First-principles data

formula, symmetry, method, remark, result, observed
Be₅CdS₃Te₃, "P3m1, no. 156", PET-OMAD-S (machine-learned potential), -, elastic stiffness constant C44 27.72 GPa; Voigt-Reuss-Hill Poisson ratio ν_VRH 0.287; polycrystalline longitudinal elastic wave velocity vl 4.880 km s⁻¹; aggregate shear-wave velocity VS 2.669 km s⁻¹; θD from the mean sound velocity 329.3 K, -
Al₂CuCo, "P4/mmm, no. 123", SevenNet-l3i5 (machine-learned potential), doubtful: it relaxed to a cell whose proportions differ from the given one's by over 8%, elastic stiffness constant C44 71.59 GPa, -
face-centered cubic Au, -, revPBE, -, elastic stiffness constant C44 23.44 GPa; Voigt-Reuss-Hill Poisson ratio ν_VRH 0.437; polycrystalline longitudinal elastic wave velocity vl 2.887 km s⁻¹; aggregate shear-wave velocity VS 0.966 km s⁻¹; θD from the mean sound velocity 124.1 K, "C44 = 41.5 GPa (fcc, single crystal, 298 K), Poisson's ratio = 0.42 (hard drawn), longitudinal speed of sound = 3.24 km/s (approximate), transverse speed of sound = 1200 m/s, or 1.2 km/s (293 K, hard-drawn), Debye temperature = 165 K (compiled low-temperature limit)"
Al₂BiLaO₆, "P4/mmm, no. 123", SevenNet-l3i5 (machine-learned potential), -, elastic stiffness constant C44 137.9 GPa; Voigt-Reuss-Hill Poisson ratio ν_VRH 0.272; polycrystalline longitudinal elastic wave velocity vl 6.853 km s⁻¹; aggregate shear-wave velocity VS 3.836 km s⁻¹; θD from the mean sound velocity 571.3 K, -
Al₂Cu₂Co, "R3m, no. 160", PET-OMat-S (machine-learned potential), -, elastic stiffness constant C44 57.04 GPa; Voigt-Reuss-Hill Poisson ratio ν_VRH 0.322; polycrystalline longitudinal elastic wave velocity vl 5.506 km s⁻¹; aggregate shear-wave velocity VS 2.822 km s⁻¹; θD from the mean sound velocity 399.8 K, -
TaSiC₂, "P6₃mc, no. 186", MACE-MPA-0 (machine-learned potential), -, elastic stiffness constant C44 39.08 GPa, -
V₃Ta₄C₇, "R-3m, no. 166", PET-MAD-S 1.6 (machine-learned potential), -, elastic stiffness constant C44 202.2 GPa, -
Mn₃PrC₂, "P6/mmm, no. 191", PET-OMat-S (machine-learned potential), -, elastic stiffness constant C44 124.3 GPa, -
BaPbSn2O6, P4/mmm, MACE-MPA-0 (machine-learned potential), -, elastic stiffness constant C44 77.48 GPa; Voigt-Reuss-Hill Poisson ratio ν_VRH 0.258; polycrystalline longitudinal elastic wave velocity vl 5.554 km s⁻¹; aggregate shear-wave velocity VS 3.171 km s⁻¹; θD from the mean sound velocity 431.9 K, -
ordered HgSe₀.₅Te₀.₅, "P-4m2, no. 115", Stillinger-Weber (force field), -, elastic stiffness constant C44 19.80 GPa; Voigt-Reuss-Hill Poisson ratio ν_VRH 0.345; polycrystalline longitudinal elastic wave velocity vl 2.881 km s⁻¹; aggregate shear-wave velocity VS 1.403 km s⁻¹; θD from the mean sound velocity 149.6 K, -
Cu, "Fm-3m, no. 225", LDA, -, elastic stiffness constant C44 98.20 GPa; Voigt-Reuss-Hill Poisson ratio ν_VRH 0.347; polycrystalline longitudinal elastic wave velocity vl 5.291 km s⁻¹; aggregate shear-wave velocity VS 2.559 km s⁻¹; θD from the mean sound velocity 385.6 K, "C44 = 75.4 GPa (cubic, single crystal, 298 K), Poisson's ratio = 0.35 (298 K), longitudinal speed of sound = 4600 m/s, or 4.6 km/s (293 K), transverse speed of sound = 2.27 km/s (approximate), Debye temperature = 310 K (fcc, X-ray diffraction)"
WTeO₆, "P4mm, no. 99", PET-OMat-S (machine-learned potential), doubtful, elastic stiffness constant C44 73.38 GPa; Voigt-Reuss-Hill Poisson ratio ν_VRH 0.206; polycrystalline longitudinal elastic wave velocity vl 8.085 km s⁻¹; aggregate shear-wave velocity VS 4.917 km s⁻¹; θD from the mean sound velocity 669.8 K, -